Simulation summary

When MgIr2Se4 (space group Fd-3m) (temperature: 300) is calculated with DFT (r2SCAN), the lattice thermal conductivity along the c axis at 300 K (BTE, r2SCAN) is 18.19 W/(m K). When triclinic Br3I2LiO4W2 (space group P-1) (temperature: 300) is calculated with r2SCAN+rVV10, the r2SCAN Boltzmann-transport lattice thermal conductivity κ_l along the best-conducting direction at 300 K is 5.15 W/(m K), the mean κ_lat at 300 K with no phonon–isotope scattering (r2SCAN phonon BTE) is 2.77 W/(m K), the τ_4ph⁻¹/τ_tot⁻¹ for heat-carrying modes (r2SCAN-BTE, T = 300 K) is 19.0 % and the mean free path above which phonons carry half of the heat at 300 K (Boltzmann transport, r²SCAN) is 6.4 nm. We ran DFT (r2SCAN) on rhombohedral H6NiSc (space group R-3m) and found that its enthalpy of formation is -0.18 eV per atom. We ran r2SCAN+rVV10 on hexagonal InS (space group P63mc) and found that its modulus of rigidity is 17 GPa and its modulus of elasticity in tension is 44 GPa. We ran r2SCAN+rVV10 on a (210) slab of cubic F6KMg2Na (space group Fm-3m) and found that its surface energy γ is 0.96 J/m². When trigonal AgAuCuTe6Y3 (space group P3) (temperature: 300) is calculated with derived from AMSET without the carriers' screening of phonons (r2SCAN's bands fitted to HSE06's, with spin-orbit coupling), and from the phonons' Boltzmann equation (r2SCAN), the p-type zT_max at 900 K with κ_lat extrapolated from 300 K is 1.79. We ran DFT (r2SCAN) on triclinic La17O48Sc15 (space group P-1) and found that its V/N is 13.6 Å³/atom. We ran the Boltzmann equation for a metal (r2SCAN, scaled by Ziman's formula, with PBEsol's spin-orbit correction) on tetragonal Ac2Al4Cd3Mg (space group P-4m2) (spin-orbit: if heavy) and found that its ρ_ph(77 K) from Ziman's formula (r2SCAN, with any SOC correction) is 2.67 μΩ cm. When tetragonal Sb2Zn (space group P41212) (temperature: 600, bands: hse06, carriers: electrons, doping: 19) is calculated with perturbation theory (r2SCAN), the high-frequency dielectric constant used as input to AMSET is 12.9. We ran DFT (r2SCAN) on a (001) slab of tetragonal Cu2HgTe4Ti (space group P-42m) and found that its surface energy γ is 0.43 J/m². We ran r2SCAN with the coupling to phonons on rhombohedral B12Mo2Nb3 (space group R-3m) (spin-orbit: if heavy) and found that its r2SCAN electronic specific heat coefficient γ, including any spin-orbit correction is 14.98 mJ/(mol K²). When a (111) slab of orthorhombic B4RuV (space group Pmmn) is calculated with DFT (r2SCAN), the surface energy γ is 2.88 J/m². When hexagonal CNTa2 (space group P-6m2) is calculated with r2SCAN, from the Fermi surface, the mean plasma frequency is 4.74 eV. When a (112) slab of CuAu-I ordered As2GaIn is calculated with r2SCAN+rVV10, the IP is 5.13 eV. We ran DFT (r2SCAN) on tetragonal GeNb2Ti (space group P42/mmc) and found that its magnetic moment per atom is 0.19 Bohr magnetons per atom. We ran r2SCAN+rVV10 on TeSe2 (space group C2/m) and found that its magnetic moment per atom is 0.00 Bohr magnetons per atom. We ran hybrid DFT (HSE06) on monoclinic At6Li3Sc (space group C2/m) and found that its calculated minimum vertical gap between the valence and conduction bands is 2.88 eV. We ran r2SCAN, with independent particles on rocksalt AsSc (space group Fm-3m) and found that its thin-film extinction coefficient (k) at λ = 365 nm is 2.16 and its 365 nm refractive index (RI) of the film is 2.92. As measured, AgInS2 (R-3m) has a volume of 19.76 Å³/atom (diffraction). We ran DFT (r2SCAN) on rhombohedral AgInS2 (space group R-3m) and found that its V/N is 19.9 Å³/atom. When trigonal As2Mg2Sr (space group P-3m1) is calculated with r2SCAN+rVV10, the V/N is 24.8 Å³/atom. When tetragonal Cu2O4Ra (space group P4/mnc) is calculated with r2SCAN+U, the V/N is 16.7 Å³/atom. We ran r2SCAN+rVV10 on Zn7BeTe8 (space group F-43m) and found that its orientation-averaged dn/dp is -1.65 10⁻³ per GPa, its stress-optical constant C_max is 30.78 per TPa, its maximum M_2 (longitudinal acoustic mode) is 9.08 10⁻¹⁵ s³/kg and its maximum Brillouin figure of merit n⁷p²/(ρv) is 65.9 10⁻⁹ m² s/kg. We ran r2SCAN, harmonic on Cs2Se6O12(SeO4) (space group P3) (element: O) and found that its lowest zone-center optical phonon frequency from r2SCAN (imaginary modes shown as negative) is 27 cm^-1, its highest optical phonon frequency at the Gamma point calculated with r2SCAN without LO/TO splitting is 980 cm^-1, its ω_min at cell-doubling q-points (r2SCAN, negative if imaginary) is 11 cm^-1 and its highest lattice vibrational frequency from the r2SCAN meta-GGA is 981 cm^-1. We ran DFT (r2SCAN) on a (10-11) slab of rhombohedral Al3N5Zn3 (space group R3m) and found that its surface energy γ is 1.70 J/m².